Simulation summary

| formula | symmetry | case | method | result | expt. |
|---|---|---|---|---|---|
| fcc Ti | - | - | PBEsol | N(E) within ~0.2 eV of EF 1.654 states/eV per atom; average vF 3.551 10⁵ m/s; intraband plasma frequency ωp (isotropic average) 6.029 eV; ⟨ρλ⟩ (orientational average) 5.263 10⁻¹⁶ Ω m² | Ti (P63/mmc): plasma energy 2.52 eV (Drude fit by eye to infrared optical constants) |
| beta-tin Si | - | - | RPBE | N(E) within ~0.2 eV of EF 0.358 states/eV per atom; average vF 12.50 10⁵ m/s; energy relative to the diamond cubic phase 323.0 meV atom⁻¹ | - |
| Nb | Im-3m | at 15 GPa | r²SCAN | N(E) within ~0.2 eV of EF 1.323 states/eV per atom; average vF 6.360 10⁵ m/s; intraband plasma frequency ωp (isotropic average) 10.03 eV; ⟨ρλ⟩ (orientational average) 3.712 10⁻¹⁶ Ω m² | Nb (Im-3m) at ambient pressure: plasma energy 7.21 eV (from infrared Drude fit, optical), product of resistivity and mean free path 3.7 10⁻¹⁶ Ω m² (the empirical constant of Goodman and Kuhn) |
| fluorite-type Ga2Pt | - | -1% biaxial strain in the (110) plane | LDA | N(E) within ~0.2 eV of EF 0.371 states/eV per atom; average vF 10.69 10⁵ m/s; average of the two in-plane principal stresses (tension taken as positive) -1.414 GPa | - |
| ε-HfH2 | I4/mmm | -1.6% biaxial strain in the (001) plane | PBE | N(E) within ~0.2 eV of EF 0.206 states/eV per atom; average vF 4.337 10⁵ m/s | - |
| antiperovskite InSc3B | Pm-3m | - | rev-vdW-DF2 | N(E) within ~0.2 eV of EF 0.946 states/eV per atom | - |
| RuTiCN | P3m1 | on the lattice of TiHfCN | r²SCAN | N(E) within ~0.2 eV of EF 0.474 states/eV per atom; average vF 3.513 10⁵ m/s; intraband plasma frequency ωp (isotropic average) 4.143 eV; ħω_p,ab 4.423 eV; c-axis Drude plasma frequency 3.515 eV; ⟨ρλ⟩ (orientational average) 11.68 10⁻¹⁶ Ω m² | - |
| cubic Laves phase Al2Lu | Fd-3m | - | PBE | N(E) within ~0.2 eV of EF 0.582 states/eV per atom | - |